r²SCAN predicts that Co₃RhSn₃Ge₃Te₆ [R3, #146] has an energy of formation of -0.23 eV per atom.

r²SCAN predicts that Sr₂₁Nd₆O₂₆ [I4/mmm, #139] has an energy of formation of -2.86 eV per atom.

Boltzmann equation in PET-MAD, on a structure that the potential relaxed and DFT didn't, with Cs's mass set to 39.1 gives CsLuMg₂Se₄ [P3̄m1, #164] (temperature: 300, mass of: Cs, mass: 39.1) a share of the lattice thermal conductivity that is tunnelling between modes at 300 K by the Boltzmann equation in a learned potential, with one element's mass changed of 2.00 %, a share of the heat-carrying phonons' scattering that is by four-phonon collisions at 300 K by the Boltzmann equation in a learned potential, with one element's mass changed of 9.0 %, a free path beyond which half of the heat is carried at 300 K by the Boltzmann equation in a learned potential, with one element's mass changed of 29.6 nm, a lattice thermal conductivity along a at 300 K by the Boltzmann equation in a learned potential, with one element's mass changed of 6.63 W/(m K), a lattice thermal conductivity along b at 300 K by the Boltzmann equation in a learned potential, with one element's mass changed of 6.63 W/(m K) and a lattice thermal conductivity along c at 300 K by the Boltzmann equation in a learned potential, with one element's mass changed of 1.81 W/(m K).

Boltzmann equation in PET-MAD, on a structure that the potential relaxed and DFT didn't gives TlCuThTe3 [Pnma] (temperature: 300) a mean width of the phonons, as a share of their frequency, at 300 K by the Boltzmann equation in a learned potential of 21.53 %.

r2SCAN+U predicts that cubic perovskite SrMnO₃ has a calculated band gap of 0.83 eV. When SrMnO3 (4H hexagonal perovskite, P63/mmc) is measured, the band gap is 2.5 eV (film, UV-Vis transmission).

r2SCAN+rVV10 predicts that AgGaAl₂Sb₂Te₂ [P4̄m2, #115] has a net moment of 0.00 μB per atom.

GGA-PBEsol gives Sc₆RhN₄ [I4/mmm, #139] a phonon-limited resistivity at 300 K along the best direction of 11.00 μΩ cm, a ratio of the highest to the lowest resistivity by direction of 16.71, a phonon-limited resistivity at 77 K by Ziman's formula of 1.20 μΩ cm, a rise of the phonon-limited resistivity with temperature at 300 K of 0.462 % per K, a Drude lifetime of the electrons at 300 K of 28.6 fs and a plasma energy in PBEsol of 3.27 eV.

HSE gives Li2BeSiS4 [I-4] a net moment of 0.00 μB per atom.

HSE gives PdSiSe [Pca2₁, #29] a calculated band gap of 0.40 eV.

r2SCAN+U+rVV10 predicts that NbMoF₈ [Cmmm, #65] (temperature: 300) (remark: without scattering by spins) has a lattice thermal conductivity in its best direction at 300 K by the Boltzmann equation in r2SCAN+U of 5.32 W/(m K), a mean lattice thermal conductivity with one isotope of each element at 300 K by the Boltzmann equation in r2SCAN+U of 4.09 W/(m K), a lattice thermal conductivity along a at 300 K by the Boltzmann equation in r2SCAN+U of 5.32 W/(m K), a lattice thermal conductivity along b at 300 K by the Boltzmann equation in r2SCAN+U of 1.73 W/(m K) and a lattice thermal conductivity along c at 300 K by the Boltzmann equation in r2SCAN+U of 5.20 W/(m K).

r²SCAN predicts that Nd₂LuGa₅O₁₂ [I4̄2d, #122] has a density of 6.95 g/cm³ and an energy above competing phases of 2 meV/atom.

r²SCAN gives SrTi2O5 [C2] a bulk modulus of 158 GPa.

GGA-PBEsol predicts that AcNiGe₃ [I4mm, #107] has an energy of formation of -0.65 eV per atom.

HSE gives Na3LiPd2C8 [Pm] (remark: without LO-TO splitting) a top optical phonon of 2057 cm⁻¹.

G0W0@r2SCAN predicts that RhGe₂ [Fm3̄m, #225] has a lifetime of electrons at 2 eV by G0W0 of 12.0 fs, an inelastic mean free path of electrons at 2 eV by G0W0 of 9.6 nm, an inelastic mean free path of electrons at 5 eV by G0W0 of 2.1 nm, a lifetime of holes at 2 eV by G0W0 of 7.9 fs and an inelastic mean free path of holes at 2 eV by G0W0 of 3.1 nm.

r2SCAN's bands fitted to HSE06's (with spin-orbit coupling) gives Cu2AuVSe4 [P31] (temperature: 600, bands: hse06, carriers: holes, doping: 19) a band gap of the bands used, in HSE06 with spin-orbit coupling of 1.58 eV.